{"formula": "AlFeMn₂", "sg": "P4/mmm", "xc": "WC", "density of states within about 0.2 eV of the Fermi level [states/eV per atom]": 0.768, "mean Fermi velocity [10⁵ m/s]": 2.555, "spin polarisation near the Fermi level [%]": 3.76, "largest spin moment on one atom [μB]": 1.828}
{"formula": "Fe4Ga3", "sg": "I4/mmm", "xc": "DFT-r2SCAN", "volume [Å³ per atom]": 12.9}
{"formula": "Nb₂W₂CN₃", "sg": "Amm2", "xc": "MACE-MPA-0 (machine-learned potential)", "lowest optical phonon at the zone centre (negative if imaginary) [cm⁻¹]": 94.12}
{"formula": "AlLa₃S", "sg": "Pm-3m", "xc": "DFT-PBEsol", "remark": "without LO-TO splitting", "top optical phonon [cm⁻¹]": 372}
{"formula": "AgYSrSeTe₂", "sg": "Cmcm", "xc": "DFT-r2SCAN", "energy of formation [eV per atom]": -1.54}
{"formula": "Al₂AsSb", "sg": "R3m", "xc": "r2SCAN+D4", "remark": "doubtful: it includes the strain energy of another functional's geometry", "energy of formation [eV per atom]": -0.37}
{"formula": "AuPt₂", "sg": "I4/mmm", "case": "in the Pt₂Pd lattice", "xc": "DFT-r2SCAN", "mean distance to the nearest neighbour [Å]": 2.744, "mean distance from the Au site to its 12 nearest neighbours [Å]": 2.793}
{"formula": "barium hexafluorosilicate (BaSiF₆)", "sg": "R-3m", "measured": "formation enthalpy = -705.6 kcal/mol (298 K)", "xc": "r2SCAN+SOC", "energy of formation [eV per atom]": -3.84}
{"formula": "VTa₅CN₅", "sg": "P3m1", "xc": "DFT-PBEsol", "density of states within about 0.4 eV of the Fermi level [states/eV per atom]": 0.294, "shear modulus (Hill average) [GPa]": 235.8, "Young's modulus (Hill average) [GPa]": 576.1, "elastic constant C11 [GPa]": 632.9, "elastic constant C12 [GPa]": 211.4, "elastic constant C13 [GPa]": 143.4}
{"formula": "La₂AsTe", "sg": "R-3m", "case": "biaxially strained by -1% in the (11-20) plane", "xc": "PET-OMat-S (machine-learned potential)", "remark": "without LO-TO splitting", "top optical phonon [cm⁻¹]": 174}
{"formula": "TaAl2", "sg": "P6/mmm", "xc": "DFT-PBEsol", "volume [Å³ per atom]": 15.9}
{"formula": "LiBiS2", "sg": "R-3m", "case": "-1.5% biaxial strain in the (0001) plane", "xc": "DFT-r2SCAN", "strain normal to the (0001) plane [%]": 1.082}
{"formula": "PtKO₆I", "sg": "P312", "xc": "MACE-MPA-0+D3(BJ) (machine-learned potential)", "bulk modulus [GPa]": 53}
{"formula": "Mn2Co3Al", "sg": "Cmmm", "xc": "DFT-r2SCAN", "lattice constant a [Å]": 3.993, "lattice constant b [Å]": 11.99, "lattice constant c [Å]": 2.855, "density [g/cm³]": 7.619, "mean distance to the nearest neighbour [Å]": 2.447}
{"formula": "rhombohedral bismuth", "case": "uniaxial strain ε = +1.5% along [1-100]", "measured": "unstrained Bi (rhombohedral, R-3m): highest zone-centre phonon = 90 cm⁻¹ (single crystal, 300 K, Raman scattering)", "xc": "DFT-r2SCAN", "remark": "without LO-TO splitting", "top optical phonon [cm⁻¹]": 112}
{"formula": "VSSe", "sg": "P6₃mc", "xc": "r2SCAN+D3(BJ)+SOC", "net moment [μB per atom]": 0.34}
{"formula": "PbTi₁₀Si", "sg": "C2/m", "xc": "HISS", "density of states within about 0.4 eV of the Fermi level [states/eV per atom]": 0.574, "energy of mixing from Ti5Si and Ti5Pb in the Cmmm structure [meV/atom]": 31.71}
{"formula": "Ga₂Se₅", "sg": "C2/m", "xc": "rVV10", "calculated band gap [eV]": 0.87}
{"formula": "stannous chloride (SnCl₂)", "sg": "C2/m", "case": "(100) in-plane biaxial strain of +2.4%, no out-of-plane cell relaxation", "measured": "unstrained SnCl2 (Pnma): band gap = 3.9 eV (300 K, diffuse reflectance)", "xc": "DFT-HSE06", "calculated smallest direct gap [eV]": 3.361}
{"formula": "Al3PAs2", "sg": "I-4m2", "xc": "DFT-r2SCAN", "lattice constant a [Å]": 3.967, "lattice constant c [Å]": 16.81, "density [g/cm³]": 3.287, "mean distance to the nearest neighbour [Å]": 2.419}
{"formula": "AlIn₄Sb₅", "sg": "I-4m2", "xc": "PET-OMat-S (machine-learned potential)", "lowest optical phonon at the zone centre (negative if imaginary) [cm⁻¹]": 32.68, "mean lattice thermal conductivity at 300 K [W/(m K)]": 7.867, "lattice thermal conductivity across the c axis at 300 K [W/(m K)]": 8.731, "mean lattice thermal conductivity at 300 K with a single isotope of each element [W/(m K)]": 7.898}
{"formula": "SnMg₃Te₄", "sg": "I-42m", "xc": "DFT-PBEsol", "volume [Å³ per atom]": 36.0}
{"formula": "magnesium sulfide (MgS)", "sg": "R3m", "xc": "HSEsol", "calculated smallest direct gap [eV]": 4.393}
{"formula": "BS", "sg": "Fmm2", "case": "on the lattice of BSe", "measured": "BS (rhombohedral (r-BS), R-3m): optical gap = 3.1 eV (powder, absorption onset at 400 nm, p-type, UV-vis absorption)", "xc": "HSE06+D3", "calculated band gap [eV]": 2.56}
{"formula": "GaCsAsH", "sg": "P3m1", "xc": "DFT-r2SCAN", "mean electron mass [electron masses]": 0.10}
{"formula": "CaCu3B", "sg": "P-6m2", "xc": "DFT-r2SCAN", "density of states within about 0.2 eV of the Fermi level [states/eV per atom]": 0.405, "Drude plasma energy (mean over directions) [eV]": 5.916, "Drude plasma energy (in the basal plane) [eV]": 4.540, "Drude plasma energy (along c) [eV]": 7.986, "resistivity times mean free path, ρλ (mean over directions) [10⁻¹⁶ Ω m²]": 10.36, "resistivity times mean free path, ρλ (in the basal plane) [10⁻¹⁶ Ω m²]": 15.72}
{"formula": "Li₂KCsTe₂", "sg": "P4mm", "xc": "DFT-r2SCAN", "calculated smallest direct gap [eV]": 2.741}
{"formula": "SnPb₅S₅Te", "sg": "P3m1", "case": "biaxially strained by -1% in the (11-20) plane", "xc": "DFT-HSE06", "calculated band gap [eV]": 0.23}
{"formula": "CuAl2-type Ta2Ni", "sg": "I4/mcm", "measured": "band gap = 0 eV (C16, a metal, no gap)", "xc": "HSE12", "calculated band gap [eV]": 0.00}
{"formula": "Ni₂Co₂PdPt", "sg": "Imm2", "xc": "r2SCAN+rVV10", "volume [Å³ per atom]": 12.1}
{"formula": "rhodium(III) bromide (RhBr₃)", "sg": "C2/m", "case": "external pressure of 4 GPa", "xc": "HSE06+D3", "lowest optical phonon at the zone centre (negative if imaginary) [cm⁻¹]": 80.88}
{"formula": "Bi₂Cd₄O", "sg": "I4/mmm", "xc": "vdW-DF3-opt1", "density of states within about 0.2 eV of the Fermi level [states/eV per atom]": 0.338}